Calculations on fcc titanium ((110) in-plane biaxial strain of +1.5%) with PBEsol yield a volume of 16.9 Å³/atom. When unstrained Ti (P63/mmc) is measured, the volume is 17.66 Å³/atom (diffraction).
With TPSS, we obtain for Y₅Si₃ [P6₃/mcm] (uniaxial [0001] strain of -1.5%) a density of states within about 0.4 eV of the Fermi level of 0.649 states/eV per atom.